First-principles data

r2SCAN+D3(BJ) predicts that C10H10O2S2 (C2/c) has a hole mass (harmonic mean over directions) of 3.513 m_e.
PET-OMAD-S (machine-learned potential) predicts that GeSc₂S₄ (No. 66) has a shear modulus (Hill average) of 42.05 GPa, a Young's modulus (Hill average) of 105.4 GPa, a highest zone-centre vibration of the computed cell of 336.3 cm⁻¹, an energy relative to the I-4m2 order of 10.02 meV/atom, a Poisson's ratio (Hill average) of 0.253 and a longitudinal speed of sound in a polycrystal of 6.065 km/s.
B3LYP+SOC predicts that Ba₂TiSnO₆ (No. 25) has a theoretical band gap of 4.00 eV.
GAM predicts that MgHf₂Ni₄Al (No. 149) has a theoretical band gap of 0.00 eV.
DFT-PBEsol predicts that ordered Hf₀.₅Ti₁.₅SiC₃ (No. 156) (uniaxial strain ∥ [112̄0]: +2.4%) has an energy relative to the unstrained cell of 4.376 meV/atom and a uniaxial stress, positive in tension of 4.810 GPa.
DFT-r2SCAN gives Sn₂Cu₅S₇ (No. 5) a lattice constant a of 12.04 Å, a lattice constant b of 5.389 Å, a lattice constant c of 8.501 Å, a density of 4.740 g/cm³, a mean distance to the nearest neighbour of 2.303 Å and a β of the conventional cell of 98.10 °. Experimentally, it has a = 12.058, b = 5.406, c = 8.503 Å (293 K, synchrotron powder diffraction, on the paper's own axes).
PET-MAD-S 1.6 (machine-learned potential) predicts that CdSiN₂ (No. 122) (biaxially strained by +2.4% in the (001) plane) has an energy relative to the unstrained cell of 9.168 meV/atom and a mean in-plane stress, positive in tension of 5.039 GPa.
DFT-PBEsol predicts that Fe7Sn (I4/mmm) has a lattice constant a of 4.022 Å, a lattice constant c of 11.90 Å, a density of 8.793 g/cm³, a mean distance to the nearest neighbour of 2.464 Å, a shortest distance from Sn to its first shell of neighbours of 2.581 Å and a longest distance from Sn to its first shell of neighbours of 2.973 Å.
DSH gives C₇H₆Cl₄N₂O₂ (No. 9) a theoretical band gap of 5.73 eV.
DFT-r2SCAN gives TiSe₂ (No. 60) (in the PbSe₂ lattice) (remark: doubtful) an extinction coefficient at 589 nm of 1.849.
DFT-HSE06 predicts that SrAsP₂ (No. 2) (in the BaAsP₂ lattice) has an elastic Debye temperature of 244.6 K.
DFT-PBEsol gives BaMo2O4 (Imma) a volume of 13.5 Å³ per atom.